DFT results

cubic LiZrPtGa [No. 216], +4.5% biaxial strain parallel to (001) by r2SCAN meta-GGA → V/N 16.3 Å³ per atom
trigonal Li₃HfZr₂Se₆ [No. 162] by r2SCAN meta-GGA → V/N 20.1 Å³ per atom
hexagonal Ti₃Ir₂NiAl₃ [No. 189], +4.5% biaxial strain parallel to (0001) by BEEF-vdW → V/N 15.7 Å³ per atom
RuRhPtAl3 [Amm2], -3% biaxial strain in the (001) plane by r2SCAN meta-GGA → V/N 13.0 Å³ per atom
rhombohedral chromium silicon telluride [No. 148] by PET-OMat-S+D3(BJ) (machine-learned potential) → V/N 25.9 Å³ per atom
tetragonal CsRbGeCl₄ [No. 107], uniaxially strained by +1% along [110] by r2SCAN meta-GGA → V/N 33.1 Å³ per atom
monoclinic RbSbO₂ [No. 15] by r2SCAN meta-GGA → V/N 21.1 Å³ per atom
tetragonal Sn₃GeO₈ [No. 115], at 2.5 gigapascals by PET-MAD-S 1.6+D3(BJ) (machine-learned potential) → V/N 12.6 Å³ per atom
TiRu5 [Amm2] by r2SCAN meta-GGA → V/N 13.8 Å³ per atom
Cs3Ga3Sb2AsH3 [R3] by DFT (PBEsol) → V/N 26.1 Å³ per atom
rhombohedral Sc₂Co₃Ga [No. 166], uniaxially strained by +0.5% along [11̄00] by DFT-LDA → V/N 13.2 Å³ per atom
tetragonal Hg₂Mg₂Se₃Te [No. 115] by WC → V/N 29.2 Å³ per atom
orthorhombic BiSF [No. 62] by PET-MAD-S 1.6+D3(BJ) (machine-learned potential) → V/N 18.7 Å³ per atom
orthorhombic magnesium orthosilicate [No. 70] by PET-MAD-S 1.6 (machine-learned potential) → V/N 10.4 Å³ per atom; vs lab value: Mg2SiO4 (Pnma): volume = 10.34 Å³/atom (296 K, diffraction)
Al4P2AsSb [Amm2], +0.75% biaxial strain in the (001) plane by r2SCAN meta-GGA → V/N 23.3 Å³ per atom
rhombohedral MgCd₂ZnS₄ [No. 160] by HSE03 → V/N 23.4 Å³ per atom